cubic AgIn5S8; QSGW with the vertex; band gap by QSGW with the vertex 1.30 eV; least direct gap by QSGW with the vertex 1.35 eV; vs experiment: AgIn5S8 (alloy, Fd-3m): band gap = 1.79 eV (300 K, optical absorption edge)
tetragonal ordered Ge0.25Si0.75 (#122); QSGW with the vertex; band gap by QSGW with the vertex 1.28 eV; least direct gap by QSGW with the vertex 1.37 eV
tetragonal O4 V1 Y1 (#141); QSGW with the vertex; band gap by QSGW with the vertex 5.65 eV; least direct gap by QSGW with the vertex 5.65 eV; vs experiment: band gap = 3.5 eV, optical gap = 3.78 eV (at an unstated temperature, by optical absorption, on a single crystal)
monoclinic Al2 Ca3 P4 (#15); QSGW with the vertex; band gap by QSGW with the vertex 2.39 eV; least direct gap by QSGW with the vertex 2.39 eV
orthorhombic C1 Si1 (#61); QSGW with the vertex; band gap by QSGW with the vertex 4.11 eV; least direct gap by QSGW with the vertex 4.49 eV; vs experiment: C1 Si1 (3C, F-43m): smallest direct gap = 6.0 eV (298 K); C1 Si1 (4H, P63mc): band gap = 3.2 eV (298 K)
hexagonal Al1 S1 (#194); QSGW with the vertex; band gap by QSGW with the vertex 2.90 eV; least direct gap by QSGW with the vertex 3.84 eV
SrSO4 (P21/c); QSGW with the vertex; band gap by QSGW with the vertex 10.74 eV; least direct gap by QSGW with the vertex 10.76 eV
tetragonal As2 Mg4 O1 (#139); QSGW with the vertex; band gap by QSGW with the vertex 2.46 eV; least direct gap by QSGW with the vertex 2.83 eV
corundum-type In2O3 (R-3c); QSGW with the vertex; band gap by QSGW with the vertex 3.83 eV; least direct gap by QSGW with the vertex 3.85 eV; vs experiment: band gap = 3.0 eV (corundum type, approximate); In2O3 (bixbyite, Ia-3): band gap = 2.93 eV
rhombohedral As1 O1 Y1 Zn1 (#166); QSGW with the vertex; band gap by QSGW with the vertex 1.83 eV; least direct gap by QSGW with the vertex 1.91 eV; vs experiment: As1 O1 Y1 Zn1 (P4/nmm): band gap = 1.9 eV (optical)
alpha-GaGeTe; QSGW with the vertex; band gap by QSGW with the vertex 1.14 eV; least direct gap by QSGW with the vertex 1.14 eV
CaYGaGeO6 (Pc); QSGW with the vertex; band gap by QSGW with the vertex 6.73 eV; least direct gap by QSGW with the vertex 6.88 eV
tetragonal Ga1 Rb1 Te2 (#140); QSGW with the vertex; band gap by QSGW with the vertex 2.20 eV; least direct gap by QSGW with the vertex 2.54 eV
chalcopyrite MgSiP2; QSGW with the vertex; band gap by QSGW with the vertex 2.38 eV; least direct gap by QSGW with the vertex 2.38 eV; vs experiment: band gap = 2.03 eV (chalcopyrite), band gap = 2.34 eV (chalcopyrite, UV-vis-NIR transmittance)
rhombohedral Ca1 In2 P2 (#166); QSGW with the vertex; band gap by QSGW with the vertex 1.47 eV; least direct gap by QSGW with the vertex 1.61 eV
orthorhombic Al2 C1 O1 (#33); QSGW with the vertex; band gap by QSGW with the vertex 4.60 eV; least direct gap by QSGW with the vertex 5.13 eV